First-principles data

orthorhombic ordered KAuSe0.5S0.5 (Pmc21) by r2SCAN => V/N 32.1 Å^3/atom
rhombohedral ordered Sc0.5In0.5N (R-3m), +2.4% biaxial strain in the (0001) plane by LDA => V/N 12.0 Å^3/atom
orthorhombic TaMoCN (Pmm2) by PET-OMat-S (machine-learned potential) => V/N 10.7 Å^3/atom
tetragonal TiSi3C4 (P-4m2), at 8 GPa by r2SCAN => V/N 10.6 Å^3/atom
tetragonal Li3BrI2 (I4/mmm) by PBEsol => V/N 24.0 Å^3/atom
Co2Si (Fm-3m), +2% biaxial strain in the (001) plane by r2SCAN => V/N 12.1 Å^3/atom; vs observed: unstrained Co2Si (Pnma): volume 10.89 Å³/atom (diffraction)
tetragonal AgCu intermetallic (P4/nmm) by PET-OMAD-S (machine-learned potential) => V/N 14.0 Å^3/atom
cubic MgAg4Sn intermetallic (F-43m) by r2SCAN => V/N 19.6 Å^3/atom
GeF4 (I-43m), at 1 GPa by vdW-DF3-opt1 => V/N 14.2 Å^3/atom; vs observed: GeF4 (I-43m) at ambient pressure: volume 16.50 Å³/atom (diffraction)
cubic MgGdCu2 intermetallic (Fm-3m) by PBEsol => V/N 17.9 Å^3/atom
cubic ScPdNi4 intermetallic (F-43m), -1.5% uniaxial strain along [110] by SG4 => V/N 12.4 Å^3/atom
rhombohedral BaSiO3 (R-3m) by r2SCAN+D4 => V/N 11.7 Å^3/atom